IrSrBaH5 (Imm2) | HSE06 | theoretical band gap Eg: 0.99 eV
FeRbTe2 (C2/c) | r2SCAN linear response, Monte Carlo | Néel temperature from linear-response theory: 347 K
vanadium(III) bromide (VBr3) (P63/mcm) | r2SCAN+U | volumetric mass density: 3.91 g/cm³ | signed distance to the hull of all other phases (positive above): 29 meV atom⁻¹; vs experimental value: VBr3 (BiI3 type, R-3): density 4.2 g/cm³ (298 K, pycnometer)
NaAgLuF5 (C2221) | r2SCAN | formation energy: -3.21 eV/atom
CsAlSe2 (C2/c) | r2SCAN | net spin moment: 0.00 μ_B/atom
silver diphosphide (AgP2) (P21/c) | PBE | net spin moment: 0.00 μ_B/atom
sodium ferrate(V) (Na3FeO4) (P2/c) | r2SCAN | cell volume per atom: 10.9 Å³ per atom
vanadyl molybdate (VMoO5) (P4/n) | r2SCAN | largest atomic magnetic moment: 0.61 μB | Js: 0.00 T | ferromagnetic stabilization energy relative to the lowest competing magnetic order: -28 meV per magnetic atom; vs experimental value: ordered moment 0.41 μB (for V, 2 K, neutron powder diffraction)
ThSiF8 (Amm2) | r2SCAN+rVV10 | formation energy: -3.86 eV/atom
HgZr (P4/mmm) | r2SCAN | volumetric mass density: 11.35 g/cm³ | DOS(EF): 0.61 per eV per atom
double perovskite ReCaBa2O6 (Fm-3m) | r2SCAN | volumetric mass density: 6.75 g/cm³ | signed distance to the hull of all other phases (positive above): -67 meV atom⁻¹ | cohesive energy Ec: 5.85 eV/atom | DOS(EF): 0.35 per eV per atom
PdMnRb2F6 (Fm-3m) | r2SCAN+U | cell volume per atom: 15.8 Å³ per atom
Au2Cu3Na5O10 (C2/m) | r2SCAN+rVV10 | modulus of rigidity (G): 33 GPa | tensile modulus: 87 GPa
MnFeO2(OH)2 (Fdd2) | r2SCAN+U | theoretical min. direct gap: 1.60 eV
BaCu2Te2 (I4/mmm) | PBE | cell volume per atom: 26.2 Å³ per atom
SnAu3 (Pmmn) | r2SCAN | bulk modulus B: 94 GPa